Task: estimate the r2SCAN result for Ta2WCN2(0 1 0) (No. 38) (t_film = 17.5 Å).
Answer: surface energy 3.58 J/m^2

Q: What does PBEsol give for Si4Ge3C (No. 215)?
A: The lattice parameter a is 5.249 Å.

Q: What does PBEsol give for a (001) film of calcium monosilicide (~8 Å thick)?
A: The lattice parameter a is 4.479 Å, the unit-cell parameter b is 10.68 Å, the average distance from each atom to its closest neighbor is 2.725 Å and the thickness d from the bottommost to the topmost atom is 6.182 Å.

Q: What does PBEsol give for a neutral missing arsenic atom (site 1 of 8) in GaAlAs2 (No. 8) (simulation box of 32 atoms)?
A: The mean outward relaxation of the nearest neighbours around the defect is -0.186 Å and the maximum host-atom displacement is 0.553 Å.

Q: What does PBEsol give for niobium substituting for titanium (site 1 of 3) in HfTi3O8 (No. 8) (sublattice concentration 1/9)?
A: The lattice parameter a is 10.54 Å, the unit-cell parameter b is 3.854 Å, the cell parameter along the c axis is 7.674 Å, the ⟨d_NN⟩ (dopant site, 6-fold coordination) is 1.990 Å and the change in cell volume per atom is 1.003 %.

Q: What does r2SCAN give for silver substituting for zinc (site 2 of 3) in 6H-zinc(II) sulfide (No. 186) (sublattice concentration 1/18)?
A: The computed max. energy gap near E_F is 2.337 eV and the computed electronic gap between occupied and empty levels is 0.000 eV.
In the lab, undoped ZnS (6H, P63mc) shows a band gap of 3.84 eV.

Q: What does PET-OMat-S (machine-learned potential) give for C49-titanium disilicide?
A: The cell volume per atom is 14.4 Å^3/atom.
In experiments on TiSi2 (Fddd), the volume is 14.14 Å³/atom (diffraction).

Q: What does r2SCAN give for lead substituting for gallium in GaAl3P2As2 (No. 6) (sublattice concentration 1/4)?
A: The lattice parameter a is 6.893 Å, the unit-cell parameter b is 3.973 Å, the cell parameter along the c axis is 6.869 Å, the ⟨d_NN⟩ (dopant site, 4-fold coordination) is 2.711 Å and the change in cell volume per atom is 2.676 %.

Task: estimate the GFN1-xTB (tight binding) result for TaWMo2S8 (No. 25) (remark: doubtful: it relaxed to a cell whose proportions differ from the given one's by over 8%).
Answer: DOS near E_F (about ±0.4 eV) 0.369 states/eV per atom

Q: What does PBE give for Tl4Al4P4SbAs3 (No. 156)?
A: The E_mix (ref. TlAlPAs and TlAlPSb, both P3m1) is 5.351 meV/atom.

Q: What does PBEsol give for the (100) surface of Ru2CuAl6 (C2/m) (4.2 Å film)?
A: The DOS near E_F (about ±0.2 eV) is 0.516 states/eV per atom.

Task: estimate the PBE result for a (001) film of CoPtNi (film thickness ca. 13 Å, {0001} surface in the underlying hexagonal setting, Al substitution at the outermost Pt positions).
Answer: net magnetic moment μ 0.74 μB per atom

Q: What does PBEsol give for AsP(11-20) (No. 160) (t_film = 5.4 Å)?
A: The average distance from each atom to its closest neighbor is 2.273 Å, the geometric slab thickness excluding atomic radii is 3.414 Å and the separation of the closest pair of atoms is 2.174 Å.

Task: estimate the HSE06@PBE result for SiGe (No. 6).
Answer: computed max. energy gap near E_F 0.875 eV and computed electronic gap between occupied and empty levels 0.875 eV
As measured, Si0.5Ge0.5 (alloy, amorphous) has an optical gap of 1.43 eV (film, hydrogenated a-Si,Ge:H, about 50 at.% Ge, magnetron sputtered, Tauc plot).

Q: What does PBEsol give for DyNiSb (F-43m)?
A: The DOS near E_F (about ±0.2 eV) is 2.885 states/eV per atom, the average band velocity magnitude at E_F is 0.388 10⁵ m/s, the spin polarization near the Fermi level is -95.70 % and the maximum local spin moment is 4.743 Bohr magnetons.

Task: estimate the PBE result for TiZrO4 (No. 4).
Answer: computed VBM–CBM gap 2.61 eV
As measured, TiZrO4 (alloy, Pbcn) has a band gap of 3.65 eV (diffuse reflectance at room temperature).

Q: What does PBE+D3(BJ) give for SnPtS2Se2 (No. 10)?
A: The computed minimum direct energy gap is 0.577 eV.

Task: estimate the LDA result for Mo3TlTe3(0001) (No. 176) (t_film = 9.2 Å).
Answer: valence band maximum below the vacuum level 4.79 eV

Q: What does r²SCAN+rVV10 give for the (001) surface of tetragonal BaO2 (I4/mmm) (13.7 Å film)?
A: The surface energy is 0.47 J/m^2.

Task: estimate the PBE result for Ga8PN5As2 (No. 44) (remark: doubtful: it includes the strain energy of another functional's geometry).
Answer: heat of formation -0.19 eV per atom

Q: What does r²SCAN+D4 give for InSb3Se2Te4 (No. 6) (remark: doubtful: it includes the strain energy of another functional's geometry)?
A: The heat of formation is -0.24 eV per atom.

Task: estimate the LDA result for a sheet of zirconium pentatelluride (No. 63) (3-layer).
Answer: work function Φ 4.64 eV

Q: What does PBEsol give for Cd substituting for Pb in MgAu2PbSn2 (R3m) (1 in 4)?
A: The ΔE_sub is -0.22 eV.

Q: What does PBEsol give for a sheet of GaTe?
A: The electron affinity is 3.53 eV.